## rock-salt ScN [Fm-3m]
PET-OMat-S (machine-learned potential) results
cell volume per atom: 11.5 Å³/atom
observed: volume 10.94 Å³/atom (diffraction)